Calculated properties

compound & symmetry & system & functional & result & observed \\
\hline
PbZrO₃ & #46 & - & hybrid DFT (HSE06) & computed minimum direct band gap 3.88 eV & - \\
Ca2PdAu & Fm-3m & - & DFT (r2SCAN) & net magnetic moment μ 0.00 μB per atom & - \\
KIr3Ga2 & P6/mmm & - & DFT (r2SCAN) & calculated density 11.84 g/cm3; cohesive energy per atom 4.76 eV/atom; density of states at the Fermi level 0.68 per eV per atom & - \\
H–Si–Si(O)–NH₂ surface dimer under −0.5% strain & - & - & DFT (PBE) & strain and steric energy 0.83 eV per dimer; electron removal energy 4.01 eV & - \\
Ba₂LuIn₃O₈ & #26 & - & hybrid DFT (HSE06) & computed minimum direct band gap 3.77 eV & - \\
SnSe:Na ([Na] = 10^19.55 cm⁻³, growth temperature 550 °C, anion share 1) & - & - & HSE (33% exact exchange) defect energies in mass action & log₁₀ of the hole density in cm⁻³ 19.59; solid solubility as log10(atoms/cm³) 19.76; dopant supersaturation -0.0680 eV & - \\
wurtzite BP & - & - & r2SCAN+rVV10 & mean atomic volume 11.6 Å³/atom & BP (F-43m): volume 11.77 Å³/atom (diffraction) \\
PbSi₂O₆ & #162 & - & DFT (r2SCAN) & mean atomic volume 9.7 Å³/atom & - \\
surface with F–Si(NH)–Si–Br dimers & - & - & VASP (PBE, initial state) & ΔBE(Si 2p, right atom) 0.50 eV & - \\
TaS₂Cl₂ & #2 & (001) surface plane & HSE06, with the vacuum from r2SCAN+rVV10 & ionisation potential at the HSE06 level 5.83 eV; depth of the HSE06 conduction band edge below the vacuum level at the most stable surface 3.43 eV & - \\
LaH₃ & #225 & - & DFT (PBE) & mean atomic volume 10.8 Å³/atom & - \\
SnWO4 & P213 & - & DFT (r2SCAN) & calculated density 6.09 g/cm3; decomposition energy ΔE_d (compound minus competing phases) 30 meV atom⁻¹; cohesive energy per atom 5.74 eV/atom & - \\